First-principles data

[HSE06] scheelite-type barium molybdate in I4_1/a: high-frequency dielectric constant ε∞ = 3.21
[revPBE+D3] CeNi2Al3 in P6/mmm: formation energy per atom = -0.6 eV atom⁻¹
[MS2] ScAu2 in I4/mmm: cell length a = 3.513 Å, length of lattice vector c = 8.718 Å [lab value: a = 3.508, c = 8.725 Å (MoSi2 type)]
[optB86b-vdW] cerussite (lead carbonate): cell volume per atom = 13 Å³ per atom [lab value: volume 13.50 Å³/atom (diffraction)]
[B3LYP] karrooite (magnesium dititanate) in Cmcm: bulk modulus = 173 GPa [lab value: bulk modulus 165 GPa (karrooite, pseudobrookite type, ordered cations, isothermal, K' fixed at 4, high-pressure X-ray diffraction)]
[PBE0] cadmium tin phosphide chalcopyrite: formation energy per atom = -0.2 eV atom⁻¹ [lab value: formation enthalpy -89.8 kJ/mol, or -0.233 eV/atom]
[PET-MAD (a learned potential that was trained on r²SCAN), at its own relaxed structure and not DFT's] potassium metasilicate (K2SiO3) in P2_1/c: cell volume per atom = 17 Å³ per atom [lab value: volume 16.80 Å³/atom (diffraction)]
[DD-RSH-CAM with spin-orbit coupling] antifluorite Mg2Ge in Fm-3m, on the r2SCAN structure: computed minimum direct band gap = 1.71 eV [lab value: smallest direct gap 1.6 eV (fluorite, Γ15 to Γ1 transition, from optical spectra)]
[r²SCAN+rVV10] pyrite-type silicon diarsenide: formation energy per atom = 0.0 eV atom⁻¹ [lab value: SiAs2 (Pbam): formation enthalpy -11.1 kJ/mol (298 K, direct synthesis drop calorimetry)]
[vdW-DF2] C15 LaRu2: cell volume per atom = 21 Å³ per atom [lab value: volume 19.49 Å³/atom (diffraction)]
[rVV10] cubic calcium titanate in Pm-3m: cell length a = 3.890 Å [lab value: a = 3.81 Å (perovskite (E2_1), indexed as cubic perovskite type)]
[BLYP] marcasite-type iron diselenide in Pnnm: cell volume per atom = 18 Å³ per atom [lab value: volume 16.58 Å³/atom (diffraction)]